DFT results

Pd3PtSi4 (Pm), biaxial ε_∥ = +1.2%, (010) plane by DFT-r2SCAN => volume per atom 15.0 A^3/atom
HfN2OTi2 (I4mm) by MACE-MPA-0 (machine-learned potential) => volume per atom 10.6 A^3/atom
Li2Si (R-3m), -3% axial strain in the [0001] direction by DFT-PBE => volume per atom 16.6 A^3/atom
theta-NTa (P-6m2) by PET-MAD-S 1.6 (machine-learned potential) => volume per atom 10.7 A^3/atom; vs lab value: volume = 10.78 Å³/atom (diffraction)
NbO4W (I-4m2), biaxial ε_∥ = +1.6%, (001) plane by DFT-r2SCAN => volume per atom 11.6 A^3/atom
Ag2AuCuIn (R3m), at 2 GPa by DFT-PBEsol => volume per atom 16.6 A^3/atom
CuEuS3Sm (Pnma) by PBE+U => volume per atom 22.6 A^3/atom
BCo (Pnma) by CHGNet 0.3.0 (machine-learned potential) => volume per atom 7.8 A^3/atom; vs lab value: volume = 7.86 Å³/atom (diffraction)
CaCdMg2Se4 (Cm), biaxial ε_∥ = +3%, (001) plane by DFT-PBEsol => volume per atom 29.1 A^3/atom
rhombohedral AlBiO3, at 5 GPa by DFT-PBE => volume per atom 11.1 A^3/atom
AuIn4 (Ccce) by PET-MAD-S 1.6 (machine-learned potential) => volume per atom 24.6 A^3/atom
CoGa2Re3V2 (R3m) by MACE-MPA-0 (machine-learned potential) => volume per atom 13.7 A^3/atom
HfN2Ti2Zr (P21), biaxial ε_∥ = -1.2%, (010) plane by PET-OMat-S (machine-learned potential) => volume per atom 14.1 A^3/atom
Cu2Se2Tl (I4/mmm), +1.5% axial strain in the [100] direction by DFT-r2SCAN => volume per atom 21.4 A^3/atom
Hg3S2Se (Cm) by vdW-DF2 => volume per atom 30.7 A^3/atom
cubic RbPbI3 (Pm-3m) by DFT-r2SCAN => volume per atom 50.9 A^3/atom